Computed values

formula & symmetry & case & functional & remark & result & observed \\
\hline
tetragonal SrCaNb$_2$O$_6$ & P4/mmm & - & DFT (PBEsol) & - & lowest zone-centre optic mode frequency (negative when imaginary) -86.65 cm^-1 & - \\
trigonal magnesium germanium nitride & P3m1 & +0.8% uniaxial strain along [0001] & HSE06 hybrid DFT & - & computed electronic band gap 1.20 eV & MgGeN2 (Pna21): band gap = 4.28 eV (film, optical transmittance) \\
wurtzite AlN & P63mc & +3% biaxial strain in the (0001) plane & r2SCAN meta-GGA & - & atomic volume 10.8 Å³ per atom & unstrained AlN (P63mc): volume = 10.43 Å³/atom (diffraction) \\
InGa$_5$Te$_6$ & - & nanosheet, +2.4% biaxial strain in its plane & PBEsol+D3(BJ) & - & ionisation energy 5.23 eV & - \\
trigonal Pb$_3$HfTi$_2$O$_9$ & P$\bar{3}$m1 & -3% biaxial strain in the (10-10) plane, other dimensions held & DFT (PBE) & - & mean distance to the closest neighbouring atom 2.098 Å; minimum first-shell coordination distance d$_{min}$ of Hf 2.048 Å; maximum first-shell Hf–neighbour separation r$_{max}$ 2.058 Å & - \\
trigonal Pt$_2$Co$_3$AgAl$_6$ & P$\bar{3}$m1 & - & DFT (PBE) & - & ΔH$_f$ -0.54 eV/atom & - \\
ZrNbCN & P4/mmm & - & DFT (PBEsol) & - & lowest zone-centre optic mode frequency (negative when imaginary) 200.2 cm^-1 & - \\
AuIn2Sn2 & C2/c & +1.2% uniaxial strain along [001] & DFT (PBE) & - & a 6.704 Å; b-axis length 11.79 Å; c 6.612 Å; volumetric mass density 8.448 g/cm³; mean distance to the closest neighbouring atom 2.893 Å; minimum first-shell coordination distance d$_{min}$ of Sn 2.871 Å & - \\
tetragonal WNi & P4/mmm & -1.2% biaxial strain in the (001) plane & PET-OMat-S (machine-learned potential) & without LO-TO splitting & highest optical phonon frequency at Γ 222 cm^-1 & - \\
trigonal KTlCl$_2$ & P$\bar{3}$m1 & - & DFT (PBEsol) & without LO-TO splitting & highest optical phonon frequency at Γ 156 cm^-1 & - \\
LiCoF4 & P21/c & - & MACE-MPA-0 (machine-learned potential) & not the ground state & atomic volume 11.7 Å³ per atom & volume = 10.61 Å³/atom (diffraction) \\
trigonal Sn$_2$Si$_4$C$_5$Ge & P3m1 & +2.4% biaxial strain in the (10-10) plane & r2SCAN meta-GGA & - & atomic volume 14.2 Å³ per atom & - \\
β-silicon nitride & - & started as P63/m & AM05 & - & computed minimum vertical band gap 4.264 eV & Si3N4 (cubic spinel, Fd-3m): band gap = 4.8 eV (powder, soft X-ray absorption and emission spectroscopy) \\
cubic MnZn & Pm$\bar{3}$m & - & r2SCAN meta-GGA & not the ground state; doubtful & B$_0$ 92 GPa & - \\
trigonal MgZn$_2$O$_3$ & P$\bar{3}$m1 & at 3 GPa & DFT (PBE) & - & atomic volume 9.8 Å³ per atom & - \\
MoTiSr$_2$O$_6$ & No. 87 & -3% strain applied along the [100] axis & DFT (PBE) & doubtful & net magnetization 0.02 Bohr magnetons per atom & - \\
cubic Ba$_2$PbTiO$_6$ & Fm$\bar{3}$m & - & DFT (PBE) & - & CBM effective mass 0.37 m_e & - \\
rhombohedral aluminum phosphide & R$\bar{3}$m & at 12 GPa & DFT-LDA & doubtful: the gap is so narrow that the bands may be inverted & directionally averaged hole effective mass (harmonic mean) 0.418 m_e & - \\
BiSb$_3$S$_6$ & - & nanosheet & PW91 & - & E$_{vac}$ − E$_{CBM}$ 5.07 eV & - \\
hexagonal Zr$_2$AlC & P6$_3$/mmc & on the lattice of Ti2AlC & DFT-LDA & - & density of states within about 0.2 eV of the Fermi energy 0.684 states/eV per atom & - \\
orthorhombic SnSi$_2$Ge$_3$ & Imm2 & +1% uniaxial strain along [001] & DFT (PBEsol) & - & strain-induced change in total energy 0.634 meV per atom; uniaxial stress (+ tensile, − compressive) 0.910 GPa & - \\
tetragonal iron telluride & P4/nmm & - & r²SCAN+rVV10 & doubtful & lowest zone-centre optic mode frequency (negative when imaginary) 90.02 cm^-1 & - \\
cubic GeHfO$_3$ & Pm$\bar{3}$m & at 3 GPa & DFT (PBE) & - & CBM effective mass 0.28 m_e & - \\
orthorhombic Ni$_2$AgCuAl$_2$ & Amm2 & +3.6% biaxial strain in the (001) plane, other dimensions held & DFT (PBEsol) & - & density of states within about 0.2 eV of the Fermi energy 0.411 states/eV per atom; strain-induced change in total energy 34.20 meV per atom; avg. in-plane stress (+ = tension) 9.360 GPa & - \\
orthorhombic Au$_2$FI & Amm2 & - & PBE+D3(BJ) & - & B$_0$ 40 GPa & - \\
KYHf2O6 & Fm-3m & - & DFT (PBE) & - & CBM effective mass 0.54 m_e & - \\
GaAl2P2Sb & P3m1 & - & PET-OMat-S (machine-learned potential) & - & B$_0$ 63 GPa & - \\
Hf2Ti2NbN5 & R3m & - & DFT-LDA & - & density of states within about 0.2 eV of the Fermi energy 0.369 states/eV per atom & - \\
silicon-III & - & +3% biaxial strain in the (001) plane & PET-MAD-S 1.6 (machine-learned potential) & without LO-TO splitting & highest optical phonon frequency at Γ 428 cm^-1 & unstrained Si (Fd-3m): highest zone-centre phonon = 520 cm⁻¹ (Raman scattering) \\
rock-salt strontium oxide & Fm$\bar{3}$m & - & WC & - & CBM effective mass 0.49 m_e & electron mass = 0.77 m_e (polaron, Hall mobility) \\
cubic Li$_2$RhGa & F$\bar{4}$3m & - & SCAN & - & density of states within about 0.2 eV of the Fermi energy 0.306 states/eV per atom; average Fermi velocity 8.319 10⁵ m/s & - \\
orthorhombic FeBiBr & Pmn2$_1$ & - & SevenNet-l3i5 (machine-learned potential) & - & lowest zone-centre optic mode frequency (negative when imaginary) 45.88 cm^-1 & - \\